DFT-PBEsol run on InI (indium monoiodide) (Cmcm) finished: mean atomic volume = 34.4 Å³ per atom [experiment: volume = 37.20 Å³/atom (diffraction)]
DFT (LDA) run on ordered Mg0.5Zn0.5Cl2 (C2/m) finished: electron effective mass m* = 0.43 m_0
rev-vdW-DF2 run on WSSe (Cm) finished: theoretical min. direct gap = 1.439 eV [experiment: WSSe (alloy, P63/mmc): optical gap = 1.77 eV (1 layer, micro-photoluminescence peak)]
DFT-r2SCAN run on In8SbPAs6 (Cm) finished: mean atomic volume = 28.9 Å³ per atom
DFT (LDA) run on ordered In0.5Ga0.5N (P3m1), P_N defect (site 3 of 6), sublattice concentration 1/18 finished: theoretical max. energy gap near EF = 0.349 eV, theoretical HOMO-LUMO gap = 0.349 eV [experiment: In0.5Ga0.5N (alloy, wurtzite, P63mc): band gap = 1.75 eV (film, 295 K, optical absorption)]
DFT (LDA) run on CuO (copper monoxide) (P4_2/mmc), N_O defect, 25% N substitution finished: density of states within about 0.4 eV of the Fermi energy = 0.446 states/eV per atom
DFT-PBE run on InGa4P3As2 (R3m), (11-20) surface, 8.0 Å film finished: theoretical energy band gap = 1.24 eV
DFT-r2SCAN run on InAlP2 (P-4m2), Si substituting for Al, 1 in 8 finished: lattice constant a = 4.025 Å, lattice constant c = 11.25 Å, average distance from the dopant site to its 4 nearest neighbors = 2.318 Å, lattice volume change on a per-atom basis = -0.663 %
DFT-PBE run on MnSi2 (manganese disilicide) (I4/mcm), (1 0 1) slab, 3.6 Å thick film (remark: doubtful) finished: work function φ = 4.65 eV
DFT-PBEsol run on BaBi2Cl8 (C2/m) finished: volumetric mass density = 5.015 g/cc, average nearest-neighbor distance ⟨dNN⟩ = 2.851 Å, lattice constant a = 8.531 Å, lattice constant b = 12.54 Å, lattice constant c = 5.332 Å, lattice parameter β (conventional cell) = 103.2 deg
DFT-r2SCAN run on orthorhombic barium dibromide, (0 0 1) slab, 9.9 Å thick film finished: average nearest-neighbor distance ⟨dNN⟩ = 3.216 Å, slab thickness between the outermost nuclei = 8.589 Å, minimum interatomic distance = 3.165 Å
DFT-PBE run on BiNaSeTe (R3m) (remark: without LO-TO splitting) finished: highest phonon wavenumber at q = 0 (without LO–TO splitting) = 147 cm^-1
DFT-r2SCAN run on InNi2La2 (P4/mbm), (1 0 0) slab, 11.3 Å thick film finished: work function φ = 2.56 eV
DFT-PBE run on Al3Rh2Ru (P-3m1) finished: density of states within about 0.4 eV of the Fermi energy = 0.216 states/eV per atom, Voigt–Reuss–Hill shear modulus = 117.3 GPa, polycrystalline Young's modulus (Hill) = 294.7 GPa, maximum zone-centre vibrational frequency of the computational cell = 321.7 cm^-1, polarization-averaged intraband plasma energy = 5.196 eV, intraband plasma energy for polarisation parallel to the basal plane = 5.421 eV
DFT (LDA) run on SnAgAu2 (P-6m2) finished: density of states within about 0.2 eV of the Fermi energy = 0.444 states/eV per atom, average vF = 8.550 10⁵ m/s, elastic stiffness coefficient c11 = 99.59 GPa, elastic stiffness coefficient c12 = 112.0 GPa, elastic stiffness coefficient c13 = 104.4 GPa, elastic stiffness coefficient c33 = 145.2 GPa
rev-vdW-DF2 run on AlCl3 (aluminum trichloride) (C2/m), free-standing 2D crystal, 1-layer finished: electron affinity (EA) = 2.53 eV